HSE gives Ti2RhPtPb2 (P-6m2) a mean atomic volume of 18 Å³/atom.
LDA predicts that Sc3As2S (Immm) ((100) in-plane biaxial strain of -1%) (remark: doubtful: the average over energy may be far from the value at the Fermi level itself, and can even change the other way) has a near-Fermi-level density of states (DOS, window half-width ≈ 0.2 eV) of 0.290 states/eV per atom.
Measurements on BP (F-43m) find a volume of 11.77 Å³/atom (diffraction). rVV10 predicts that BP (P63/mmc) has a mean atomic volume of 18 Å³/atom.
GGA-PBEsol gives ordered In0.4Al0.6As0.8Sb0.2 (R3m) a c13 of 33.49 GPa, a c33 of 117.1 GPa, a c44 of 27.47 GPa, an isotropic Poisson ratio (VRH) of 0.280, an estimated Vickers hardness (empirical correlation) of 4.720 GPa and a speed of sound (longitudinal, polycrystalline) of 4.689 km/s.
HSE predicts that BaVBiO6 (P312) has a calculated minimum direct band gap of 2.252 eV.
HISS gives RbLiHgF6 (P312) (remark: doubtful: a missing or small moment may come from starting with too little spin, or none) a near-Fermi-level density of states (DOS, window half-width ≈ 0.2 eV) of 1.029 states/eV per atom.
WC predicts that BaMgAl2Si (Imm2) has a near-Fermi-level density of states (DOS, window half-width ≈ 0.2 eV) of 0.316 states/eV per atom.
r²SCAN+rVV10 predicts that HfFe5 (F-43m) (external pressure of 5 GPa) has a near-Fermi-level density of states (DOS, window half-width ≈ 0.2 eV) of 0.370 states/eV per atom, a DOS spin polarization near EF of -31.44 % and a maximum spin magnetic moment on a single atom of 3.018 μB.